- tetrahedrite Cu12Sb4S13: RPBE volume 20.2 Å3/atom; vs measured: volume = 19.00 Å³/atom (295 K, diffraction)
- Cr5Ge3 in I4/mcm: PET-OMat (a learned potential that was trained on PBE), at its own relaxed structure and not DFT's E_f 0.01 eV atom⁻¹
- Na2SO4-V: r²SCAN (remark: of the electrons alone, at long wavelengths) refraction index 1.48, optical anisotropy Δn 0.0147; vs measured: refractive index = 1.484 (orthorhombic), size of the birefringence = 0.015 (thenardite, single crystal, at 589 nm)
- Sr2V3O18Se5 in Pnma: PBE0 spin magnetic moment μS on the vanadium atom 0.70 μ_B
- NaInSe2 in R-3m: HSE06+D3 calculated direct band gap 2.19 eV
- Ag2KPS4 in I-42m, single point on the r2SCAN geometry: HSE06 calculated direct band gap 2.81 eV
- CdCl2-type CoCl2, geometry optimized at the r²SCAN-D4 level: HSE06 (remark: on the structure from r²SCAN+D4) high-frequency relative permittivity 3.39
- K2CeP2O8 in I41/amd: AM05 unit-cell edge length a 6.867 Å, lattice constant c 17.827 Å; vs measured: a = 7.032, c = 16.68 Å (diffraction)
- Ni3S2 in R32: revPBE spin magnetic moment μS on the nickel atom 0.00 μ_B
- Mg2Si in Fm-3m: rev-vdW-DF2 shear modulus (isotropic average) 45.9 GPa, polycrystalline Young's modulus E 107 GPa, orientation-averaged Poisson's ratio 0.172, single-crystal elastic constant C11 116 GPa, single-crystal elastic constant C12 23.6 GPa, single-crystal elastic constant C13 23.6 GPa; vs measured: shear modulus = 47.6 GPa (single crystal, isotropic average of measured single-crystal elastic constants), Young's modulus = 120 GPa (antifluorite), Poisson's ratio = 0.18, C11 = 121 GPa (300 K), C12 = 22 GPa (300 K)
- TiS3 in P21/m: HSE06+D3 E_f -1.15 eV atom⁻¹
- berthierite (FeSb2S4) in Pnma: r²SCAN unit-cell edge length a 11.583 Å, cell parameter along the b axis 3.754 Å, lattice constant c 14.398 Å; vs measured: a = 11.401, b = 3.758, c = 14.148 Å (diffraction, on the paper's own axes)
- cattierite (CoS2): vdW-DF3-opt2 single-crystal elastic constant C33 238 GPa, single-crystal elastic constant C44 77.3 GPa, single-crystal elastic constant C66 77.3 GPa
- AlSb in F-43m, geometry from r2SCAN plus rVV10 nonlocal correlation: r2SCAN+rVV10 with independent particles and HSE06's gap, at long wavelengths refraction index 3.16, optical anisotropy Δn 0.000; vs measured: refractive index = 3.4 (approximate)
- wurtzite CdS, geometry from r2SCAN plus rVV10 nonlocal correlation: an optimally tuned hybrid with spin-orbit coupling calculated VBM–CBM gap 2.73 eV; vs measured: band gap = 2.5 eV (298 K)
- A15 V3Si in Pm-3n: B3LYP unit-cell edge length a 4.704 Å; vs measured: a = 4.722 Å (A15, with 0.25% Fe, Mn)
- rock salt CoO in Fm-3m: rVV10 E_f -0.78 eV atom⁻¹; vs measured: formation enthalpy = -237.9 kJ/mol
- α-Cs3Sb2Cl9 in P321: RPBE unit-cell edge length a 8.199 Å, lattice constant c 9.834 Å; vs measured: a = 7.633, c = 9.345 Å (diffraction)
- Ruddlesden–Popper Ti2Sr3O7: vdW-DF-cx E_f -3.29 eV atom⁻¹
- Ni3Sn-type Mg0.75Cd0.25: optB86b-vdW sound velocity, longitudinal 4.40 km/s, transverse speed of sound 2.40 km/s, Debye temperature θD 287 K; vs measured: Debye temperature = 290 K (calorimetric, low-temperature limit)
- gamma-Si3N4, single point on the r2SCAN geometry: HLE17 calculated direct band gap 4.36 eV; vs measured: band gap = 4.8 eV (cubic spinel, powder, soft X-ray absorption and emission spectroscopy)
- ZnErCsSe3 in Cmcm: optB86b-vdW volume 29.1 Å3/atom; vs measured: volume = 29.45 Å³/atom (153 K, diffraction)
- full-Heusler TiRu2Si: optB88-vdW volume 13.5 Å3/atom
- PbFCl-type SrClF: r²SCAN unit-cell edge length a 4.124 Å, lattice constant c 6.980 Å; vs measured: a = 4.126, c = 6.958 Å